First-principles data

| crystal | space group | system | method | V/N [Å^3/atom] | experiment |
|---|---|---|---|---|---|
| ZrPtGe | F$\bar{4}$3m | at 4 GPa | SCAN | 18.7 | ZrPtGe (Pnma) at ambient pressure: volume 16.91 Å³/atom (295 K, diffraction) |